Simulation summary

Task: estimate the MACE-MPA-0 (machine-learned potential) result for the potassium ruthenium sulfide KRu2S6 (space group Fd-3m, No. 227).
Answer: shear modulus (Hill average) 4.41 GPa, Young's modulus (Hill average) 12.80 GPa, elastic constant C11 51.43 GPa, elastic constant C12 40.47 GPa, elastic constant C44 3.81 GPa and Poisson's ratio (Hill average) 0.452

Task: estimate the HSE06@PBE result for BrF3 (space group Cmc21).
Answer: theoretical smallest direct gap 4.034 eV

Task: estimate the PBE result for the rubidium lithium sulfide RbLiS (space group P6_3/mmc, No. 194) (in the KLiS lattice).
Answer: elastic constant C33 54.30 GPa, elastic constant C44 25.06 GPa, Poisson's ratio (Hill average) 0.251, longitudinal speed of sound in a polycrystal 4.788 km/s, transverse speed of sound in a polycrystal 2.759 km/s and elastic Debye temperature 319.6 K

Q: What does PBE give for the molybdenum rhenium sulfide MoReS4 (space group P-6m2, No. 187) (pressurized to 1 GPa)?
A: The density of states within about 0.2 eV of the Fermi level is 0.528 states/eV per atom, the spin polarisation near the Fermi level is 25.23 % and the largest spin moment on one atom is 0.456 μB.

Q: What does PBEsol give for cubic TaBiBa2O6 (+2% [001] uniaxial strain, lateral dimensions fixed)?
A: The theoretical band gap is 2.59 eV.
As measured, TaBiBa2O6 (R-3) has a band gap of 3.2 eV (film, 40 nm, optical absorption).

Q: What does LDA give for the indium gallium aluminum sulfide In2GaAlS6 (space group Cm, No. 8)?
A: The theoretical smallest direct gap is 1.412 eV.

Q: What does PBE give for cubic Laves phase Pd2Sr?
A: The density of states within about 0.2 eV of the Fermi level is 0.457 states/eV per atom.

Q: What does PBE+D3 give for intermetallic GaAl7 (space group R-3m, No. 166)?
A: The density of states at the Fermi level is 0.415 states/eV per atom.

Task: estimate the MACE-MPA-0 (machine-learned potential) result for CoAg (space group Pmma).
Answer: energy relative to the P-6m2 order -27.91 meV/atom

Task: estimate the PBEsol result for Cs3BrI2 (space group C2/m, No. 12) (+3% biaxial strain parallel to (010)).
Answer: volume 45.1 Å³ per atom

Task: estimate the PBE result for CsH2SbO4 (space group P2_1, No. 4) (-2.25% (001) biaxial strain, out-of-plane dimension fixed).
Answer: electron effective mass 0.61 electron masses

Task: estimate the MACE-MPA-0 (machine-learned potential) result for TaRuZn2 (space group Fm-3m).
Answer: volume 14.7 Å³ per atom

Task: estimate the PET-OMat-S (machine-learned potential) result for SrTiO3 (space group Pm-3m) (on the lattice of SrMnO3).
Answer: longitudinal speed of sound in a polycrystal 8.432 km/s, transverse speed of sound in a polycrystal 4.836 km/s and elastic Debye temperature 705.3 K
As measured, SrTiO3 (Pm-3m) has a Debye temperature of 433 K (oxygen-deficient, n-type). As measured, SrTiO3 (perovskite, Pm-3m) has a longitudinal speed of sound of 8.03 km/s (isotropic aggregate). As measured, unstrained SrTiO3 (perovskite, Pm-3m) has a transverse speed of sound of 4.778 km/s (298 K, Hill average of single-crystal elastic constants, ultrasonic pulse).

Task: estimate the PBEsol result for SiGe (space group Pmma, No. 51).
Answer: shear modulus (Hill average) 55.31 GPa and Young's modulus (Hill average) 135.4 GPa

Q: What does PBEsol give for the scandium yttrium gallium nitride ScYGa2N4 (space group Pm, No. 6)?
A: The mean distance from the Y site to its 4 nearest neighbours is 2.223 Å.

Task: estimate the PBE result for the tungsten ruthenium oxide WRu3O8 (space group Cmmm, No. 65).
Answer: lattice constant a 6.658 Å, lattice constant b 6.763 Å, lattice constant c 5.820 Å, density 7.794 g/cm³ and mean distance to the nearest neighbour 1.948 Å